Formula  Functional  Result  lab value
chromium aluminium carbide MAX phase  r2SCAN0  magnetic moment per atom 1.4 Bohr magnetons per atom  -
hP12-tungsten diboride  optB86b-vdW  atomic volume 9 Å³ per atom  volume 8.91 Å³/atom (diffraction)